Co6CuAu in P2/m / PET-OMat-S (machine-learned potential) / atomic volume: 12.0 Å3/atom
orthorhombic BaCu₂SiSe₄ in I222 / GGA-PBEsol / calculated VBM–CBM gap: 0.40 eV; vs experiment: BaCu2SiSe4 (trigonal): band gap 2.62 eV (single crystal)
cubic Sr₂Au₆In in Fm-3m, pressurized to 1 GPa / r2SCAN meta-GGA / lattice constant a: 9.472 Å / ρ: 11.50 g/cm^3 / average nearest-neighbour interatomic distance: 2.851 Å / shortest Au–neighbor distance in the first coordination shell: 2.704 Å / distance from Au to its farthest first-shell neighbor: 2.874 Å / ΔV/V0: -1.349 %
SnO2 in I-42d / MACE-MPA-0 (machine-learned potential) / C44: 9.93 GPa / isotropic Poisson ratio (VRH): 0.316 / aggregate compressional wave velocity VP: 3.084 km s⁻¹ / polycrystalline shear wave velocity: 1.601 km s⁻¹ / Debye temperature from elastic constants: 187.8 K; vs experiment: SnO2 (P42/mnm): Poisson's ratio 0.29 (single crystal, Voigt-Reuss-Hill average of ultrasonic elastic constants), longitudinal speed of sound 7.05 km/s, Debye temperature 555 K (single crystal, from elastic constants, from ultrasonic elastic constants); SnO2 (cassiterite, P42/mnm): transverse speed of sound 3.4 km/s
monoclinic Cu₄NiSi₂S₇ in C2, pressurized to 3 GPa / r2SCAN meta-GGA / atomic volume: 16.8 Å3/atom; vs experiment: Cu4NiSi2S7 (C2) at ambient pressure: volume 17.69 Å³/atom (diffraction)
monoclinic PbZn₄Se₂Te₃ in C2/m, pressurized to 1.5 GPa / LAK / electronic DOS in a window of about ±0.2 eV centered on the Fermi energy: 0.108 states/eV per atom
cubic Hf₃TaC₄ in Pm-3m / DFT-LDA / bulk modulus B: 292 GPa
monoclinic Ca₂Pd₆Ga in C2/m / MGGAC / electronic DOS in a window of about ±0.2 eV centered on the Fermi energy: 0.317 states/eV per atom
Pt3Ni3Ge4 in Cm / GGA-PBEsol / formation energy per atom: -0.40 eV per atom
monoclinic MoVPt₂S₈ in P2 / rev-vdW-DF2 / atomic volume: 18.3 Å3/atom
tetragonal zirconium digermanide (ZrGe₂) in P4/nmm / LDA (VWN) / electronic DOS in a window of about ±0.2 eV centered on the Fermi energy: 0.851 states/eV per atom
hexagonal Zr₃Pd₂NiAl₃ in P-62m, -0.5% uniaxial strain parallel to [11-20] / r2SCAN meta-GGA / lattice constant a: 7.069 Å / c: 3.553 Å / ρ: 6.777 g/cm^3 / average nearest-neighbour interatomic distance: 2.634 Å / shortest Ni–neighbor distance in the first coordination shell: 2.462 Å / distance from Ni to its farthest first-shell neighbor: 2.465 Å
VTiPtSe6 in P3m1 / r2SCAN+rVV10 (remark: doubtful: it includes the strain energy of another functional's geometry) / formation energy per atom: -0.84 eV per atom
tetragonal CsFe₂As₂ in I4/mmm / GGA-PBEsol / magnetic moment: 0.31 μB/atom
tetragonal CoIr₂Pd₂ in I4/mmm / PBEsol+DMFT / largest lasting magnetic moment of any d shell in the paramagnetic regime: 0.627 Bohr magnetons / largest unscreened (instantaneous) d-shell local moment: 1.622 Bohr magnetons / quasiparticle mass enhancement: 1.379
tetragonal Mg₂BeZn₂Te₅ in I-4m2 / MS2 / calculated VBM–CBM gap: 2.21 eV
monoclinic Ag₂ZnSiSSe₃ in Cm, Cm-type order, 67% pairs of dissimilar atoms / PET-OMAD-S (machine-learned potential) / atomic volume: 22.6 Å3/atom
rhombohedral CsDyO₂ in R-3m / GGA-PBEsol / ρ: 7.530 g/cm^3 / average nearest-neighbour interatomic distance: 2.496 Å / lattice constant a: 3.510 Å / c: 20.30 Å / average Cs-site bond length (6 nearest neighbors): 3.037 Å
trigonal lithium hexafluorohafnate (Li₂HfF₆) in P-31m / DFT-LDA / average ε∞: 2.328 / long-wavelength index of refraction (isotropic average): 1.526 / Δn (ne − no): 0.009
tetragonal TiMoCo₄Ag₂ in P-4m2 / SevenNet-0 (machine-learned potential) / formation energy per atom: 0.23 eV per atom
monoclinic iridium dinitride (IrN₂) in P2₁/c / HSE12s / calculated direct band gap: 1.749 eV
tetragonal Fe₄Pt₅Ni in P4/mmm / PET-OMat-S (machine-learned potential) / C44: 105.2 GPa / isotropic Poisson ratio (VRH): 0.298 / aggregate compressional wave velocity VP: 4.424 km s⁻¹ / polycrystalline shear wave velocity: 2.373 km s⁻¹ / Debye temperature from elastic constants: 328.6 K
orthorhombic Pb₂CSn in Ama2 / GGA-PBEsol / formation energy per atom: 0.75 eV per atom
tetragonal CoPt₂Pd in P4/mmm, two-up, two-down spin sequence / DFT-LDA / maximum local spin moment: 1.692 Bohr magnetons
trigonal Ga₃Al₅N₇As in P3m1 / AM05 / electronic DOS in a window of about ±0.4 eV centered on the Fermi energy: 0.083 states/eV per atom
triclinic Ca₂CrP₃ in P-1 / PBEsol+DMFT / largest lasting magnetic moment of any d shell in the paramagnetic regime: 0.636 Bohr magnetons / largest unscreened (instantaneous) d-shell local moment: 2.076 Bohr magnetons / quasiparticle mass enhancement: 1.484
KNi2Sb2P2 in Immm, +4.5% shear strain between [010] and [001] / r2SCAN meta-GGA / average nearest-neighbour interatomic distance: 2.463 Å / shortest Sb–neighbor distance in the first coordination shell: 2.508 Å / distance from Sb to its farthest first-shell neighbor: 2.604 Å
monoclinic CePd₂Al₃In₅ in Cm, biaxial ε∥ = -3%, (100) plane / HSE06 hybrid DFT / magnetic moment: 0.09 μB/atom
HfV3CN2 in Imm2 / GGA-PBEsol / electronic DOS in a window of about ±0.2 eV centered on the Fermi energy: 0.615 states/eV per atom
GdScCu4 in Pnnm / HSE06 hybrid DFT / electronic DOS in a window of about ±0.4 eV centered on the Fermi energy: 0.517 states/eV per atom / spin polarization ratio near the Fermi energy: 3.34 % / maximum local spin moment: 7.181 Bohr magnetons
tetragonal CuSiP₂ in I-42d / SG4 / electronic DOS in a window of about ±0.2 eV centered on the Fermi energy: 0.530 states/eV per atom
hexagonal KBaAs in P-62m / GGA-PBEsol / formation energy per atom: -0.73 eV per atom